When RuI2F2 (space group Cmmm, no. 65) is calculated with DFT (r2SCAN), the largest atom-resolved magnetic moment is 1.11 Bohr magnetons, the magnetization is 0.00 T and the lowest energy among non-FM spin configurations, referenced to FM is -27 meV per magnetic atom. When Tl4Cr8O25 (space group P1, no. 1) is calculated with r2SCAN+U, the largest atom-resolved magnetic moment is 2.29 Bohr magnetons, the magnetization is 0.00 T and the lowest energy among non-FM spin configurations, referenced to FM is -5 meV per magnetic atom. We ran r2SCAN+rVV10 on Th3U2Pd2Pt13 (space group C2/m, no. 12) and found that its largest atom-resolved magnetic moment is 1.76 Bohr magnetons, its magnetization is 0.00 T, its spin polarization ratio at the Fermi energy (absolute value) is 0.0 % and its lowest energy among non-FM spin configurations, referenced to FM is -17 meV per magnetic atom. When MnRhAs (space group P4/nmm, no. 129) is calculated with DFT (r2SCAN), the largest atom-resolved magnetic moment is 2.93 Bohr magnetons, the magnetization is 0.00 T, the spin polarization ratio at the Fermi energy (absolute value) is 0.0 % and the lowest energy among non-FM spin configurations, referenced to FM is -36 meV per magnetic atom. As measured, MnRhAs (hexagonal Fe2P-type, P-62m) has an ordered moment of 3.55 μB (for Mn, 6 K, neutron diffraction). We ran DFT (PBE) on BaUAu4 (space group P6/mmm, no. 191) and found that its largest atom-resolved magnetic moment is 2.46 Bohr magnetons, its magnetization is 0.00 T, its spin polarization ratio at the Fermi energy (absolute value) is 0.0 % and its lowest energy among non-FM spin configurations, referenced to FM is -1 meV per magnetic atom. We ran DFT (PBE) on ThMn2Si2 (space group I4/mmm, no. 139) and found that its largest atom-resolved magnetic moment is 1.75 Bohr magnetons, its magnetization is 0.00 T, its spin polarization ratio at the Fermi energy (absolute value) is 0.0 % and its lowest energy among non-FM spin configurations, referenced to FM is -22 meV per magnetic atom. As measured, ThMn2Si2 (I4/mmm) has an ordered moment of 1.75 μB (tetragonal, for Mn). When Mn3IrN (space group P-4m2) is calculated with DFT (PBE), the largest atom-resolved magnetic moment is 2.36 Bohr magnetons, the magnetization is 0.00 T, the spin polarization ratio at the Fermi energy (absolute value) is 0.0 % and the lowest energy among non-FM spin configurations, referenced to FM is -252 meV per magnetic atom. We ran r2SCAN+rVV10 on Eu(PF6)Cl (space group R3m) (remark: the magnetic order is undecided) and found that its largest atom-resolved magnetic moment is 6.80 Bohr magnetons, its magnetization is 0.59 T and its lowest energy among non-FM spin configurations, referenced to FM is 0.0 meV per magnetic atom. When Cs3Pd3S4 (space group Cmmm, no. 65) is calculated with DFT (r2SCAN), the largest atom-resolved magnetic moment is 0.16 Bohr magnetons, the magnetization is 0.00 T, the spin polarization ratio at the Fermi energy (absolute value) is 0.0 % and the lowest energy among non-FM spin configurations, referenced to FM is -1 meV per magnetic atom. When Mn2FeF6 (space group P-31m, no. 162) is calculated with DFT (PBE), the largest atom-resolved magnetic moment is 4.17 Bohr magnetons, the magnetization is 0.61 T and the lowest energy among non-FM spin configurations, referenced to FM is -68 meV per magnetic atom. When AgMnF6 (space group P4/m, no. 83) is calculated with r2SCAN+U (remark: the magnetic order is undecided), the largest atom-resolved magnetic moment is 2.66 Bohr magnetons, the magnetization is 0.30 T, the spin polarization ratio at the Fermi energy (absolute value) is 46 % and the lowest energy among non-FM spin configurations, referenced to FM is 3 meV per magnetic atom. We ran DFT (r2SCAN) on MnFeSe2 (space group R3m, no. 160) and found that its largest atom-resolved magnetic moment is 4.22 Bohr magnetons and its magnetization is 0.00 T. We ran DFT (r2SCAN) on GdMg3 (space group Pm-3m) and found that its largest atom-resolved magnetic moment is 7.81 Bohr magnetons, its magnetization is 0.00 T, its spin polarization ratio at the Fermi energy (absolute value) is 0.0 % and its lowest energy among non-FM spin configurations, referenced to FM is -316 meV per magnetic atom. We ran DFT (r2SCAN) on Li2NiFeO4 (space group P-1, no. 2) and found that its largest atom-resolved magnetic moment is 3.86 Bohr magnetons, its magnetization is 0.00 T and its lowest energy among non-FM spin configurations, referenced to FM is -26.9 meV per magnetic atom. When Cs3NiO2(O2) (space group P21/m, no. 11) is calculated with r2SCAN+U (remark: the magnetic order is undecided), the largest atom-resolved magnetic moment is 0.75 Bohr magnetons, the magnetization is 0.06 T, the spin polarization ratio at the Fermi energy (absolute value) is 100 % and the lowest energy among non-FM spin configurations, referenced to FM is 2 meV per magnetic atom. When ZnNi3Fe2O8 (space group R-3m, no. 166) is calculated with DFT (r2SCAN) (remark: the magnetic order is undecided), the largest atom-resolved magnetic moment is 3.56 Bohr magnetons, the magnetization is 0.50 T and the spin polarization ratio at the Fermi energy (absolute value) is 100 %. When MgMnNi4 (space group F-43m, no. 216) is calculated with DFT (r2SCAN), the largest atom-resolved magnetic moment is 4.01 Bohr magnetons, the magnetization is 0.95 T, the spin polarization ratio at the Fermi energy (absolute value) is 56 % and the lowest energy among non-FM spin configurations, referenced to FM is 32 meV per magnetic atom. When GdAu2In (space group Fm-3m) is calculated with DFT (PBE), the largest atom-resolved magnetic moment is 6.96 Bohr magnetons, the magnetization is 0.00 T, the spin polarization ratio at the Fermi energy (absolute value) is 0.0 % and the lowest energy among non-FM spin configurations, referenced to FM is 0.0 meV per magnetic atom. When ThIr2As2 (space group P4/nmm, no. 129) is calculated with DFT (r2SCAN) (remark: the magnetic order is undecided), the largest atom-resolved magnetic moment is 0.40 Bohr magnetons, the magnetization is 0.00 T, the spin polarization ratio at the Fermi energy (absolute value) is 0.0 % and the lowest energy among non-FM spin configurations, referenced to FM is -2 meV per magnetic atom. We ran DFT (PBE) on Eu4Cu2S5 (space group P-3m1, no. 164) and found that its largest atom-resolved magnetic moment is 6.72 Bohr magnetons, its magnetization is 1.36 T, its spin polarization ratio at the Fermi energy (absolute value) is 78 % and its lowest energy among non-FM spin configurations, referenced to FM is 1 meV per magnetic atom. We ran r2SCAN+U on Na2Mn3F12 (space group P312, no. 149) (remark: the magnetic order is undecided) and found that its largest atom-resolved magnetic moment is 4.17 Bohr magnetons, its magnetization is 0.62 T and its lowest energy among non-FM spin configurations, referenced to FM is 0.0 meV per magnetic atom. We ran r2SCAN+U+rVV10 on Fe2NBr3 (space group Immm) and found that its largest atom-resolved magnetic moment is 3.57 Bohr magnetons and its magnetization is 0.00 T. We ran r2SCAN+U on Cs2Co2O5 (space group P-43m, no. 215) and found that its largest atom-resolved magnetic moment is 2.81 Bohr magnetons, its magnetization is 0.00 T and its lowest energy among non-FM spin configurations, referenced to FM is -286 meV per magnetic atom. We ran DFT (r2SCAN) on Li3TiCl6 (space group C2/m) and found that its largest atom-resolved magnetic moment is 0.82 Bohr magnetons, its magnetization is 0.00 T and its lowest energy among non-FM spin configurations, referenced to FM is 0.0 meV per magnetic atom. When nichromite (NiCr2O4) is calculated with DFT (r2SCAN), the largest atom-resolved magnetic moment is 2.38 Bohr magnetons and the magnetization is 0.00 T. As measured, it has a saturation moment per atom of 0.0457 μB (spinel). As measured, NiCr2O4 (Fddd) has an ordered moment of 1.83 μB (for Ni, 2 K, neutron powder diffraction). We ran r2SCAN+U on hollandite KCr4O8 and found that its largest atom-resolved magnetic moment is 2.00 Bohr magnetons, its magnetization is 0.75 T, its spin polarization ratio at the Fermi energy (absolute value) is 100 % and its lowest energy among non-FM spin configurations, referenced to FM is 25 meV per magnetic atom. Experimentally, KCr4O8 (I4/m) has a saturation moment per atom of 0.68 μB. We ran r2SCAN+rVV10 on LaVF6 (space group R-3, no. 148) (remark: the magnetic order is undecided) and found that its largest atom-resolved magnetic moment is 1.50 Bohr magnetons, its magnetization is 0.25 T and its lowest energy among non-FM spin configurations, referenced to FM is 0.0 meV per magnetic atom. When CaFeO2Br (space group C2/m, no. 12) is calculated with r2SCAN+rVV10, the largest atom-resolved magnetic moment is 3.68 Bohr magnetons, the magnetization is 0.00 T and the lowest energy among non-FM spin configurations, referenced to FM is -168 meV per magnetic atom. When TcMnAl2 (space group Fm-3m, no. 225) is calculated with DFT (PBE), the largest atom-resolved magnetic moment is 2.88 Bohr magnetons, the magnetization is 0.00 T, the spin polarization ratio at the Fermi energy (absolute value) is 0.0 % and the lowest energy among non-FM spin configurations, referenced to FM is -20 meV per magnetic atom. We ran r2SCAN+U on LiCoVF7 (space group P-1) and found that its largest atom-resolved magnetic moment is 2.60 Bohr magnetons, its magnetization is 0.00 T and its lowest energy among non-FM spin configurations, referenced to FM is -10 meV per magnetic atom. We ran DFT (r2SCAN) on Mn2FeIr5 (space group P4/mmm, no. 123) and found that its largest atom-resolved magnetic moment is 3.48 Bohr magnetons, its magnetization is 0.00 T, its spin polarization ratio at the Fermi energy (absolute value) is 0.0 % and its lowest energy among non-FM spin configurations, referenced to FM is -225 meV per magnetic atom. When NaFePdF6 (space group R3, no. 146) is calculated with r2SCAN+U, the largest atom-resolved magnetic moment is 4.06 Bohr magnetons, the magnetization is 0.00 T and the lowest energy among non-FM spin configurations, referenced to FM is -42 meV per magnetic atom.